r2SCAN+SOC gives Ir3RhAl4 [No. 139] a DOS within ~0.4 eV of EF of 0.304 states/eV per atom.

PBEsol gives the (11-20) surface plane of CaTlSbCl6 [No. 149] (10.5 Å thin film) a surface energy σ of 0.19 J/m^2.

r²SCAN gives Zn substituting for Ag in AgCd2InSe4 [I-42m] (1 in 4) a substitution energy E_sub of -0.05 eV.

LDA predicts that CeNiBi [F-43m] has a magnetic moment of 0.28 Bohr magnetons per atom.

r²SCAN gives Ru [Fm-3m] a mean atomic volume of 13.6 Å3/atom. Experimentally, Ru (P63/mmc) has a volume of 13.55 Å³/atom (diffraction).

WC gives Fe3Pt2 [No. 139] (remark: doubtful: it includes the strain energy of another functional's geometry) a formation energy of -0.13 eV/atom.

r²SCAN gives TeO2 (tellurium dioxide) [No. 19] a length of lattice vector a of 4.407 angstrom, a unit cell dimension b of 4.871 angstrom and a lattice parameter c of 8.762 angstrom. When it is measured, a = 4.351, b = 4.898, c = 8.576 Å (diffraction, on the paper's own axes).

r2SCAN+SOC predicts that Na substituting for Ca in Ca2Pd3AuAl4 [P-4m2] (1 in 8) has a DOS within ~0.4 eV of EF of 0.441 states/eV per atom.

r²SCAN predicts that a neutral vacant indium site (Va(In)) (site 1 of 2) in ordered In0.4Ga0.6P0.2Sb0.8 [No. 8] (30-site supercell) (remark: doubtful) has a total magnetic moment per cell of 0.336 μB and a maximum local spin moment of 0.059 μB.

HSE06 gives a neutral oxygen interstitial (O(i)) in ordered Hf0.5Ti1.5CN [No. 166] (32-site supercell) a DOS within ~0.4 eV of EF of 0.241 states/eV per atom.

HSE06 predicts that the (100) surface plane of Nb2Se [No. 12] (20.8 Å thin film) has a work function Φ of 3.92 eV.

PBEsol predicts that B4P2AsSb [Cm] has a hole effective mass (harmonic mean over directions) of 0.270 mₑ, a modulus of rigidity (Hill average) of 128.1 GPa, a Young's modulus (Voigt–Reuss–Hill average) of 296.0 GPa, a polycrystalline Poisson's ratio ν (Hill average) of 0.156 and an empirically predicted hardness HV of 19.34 GPa.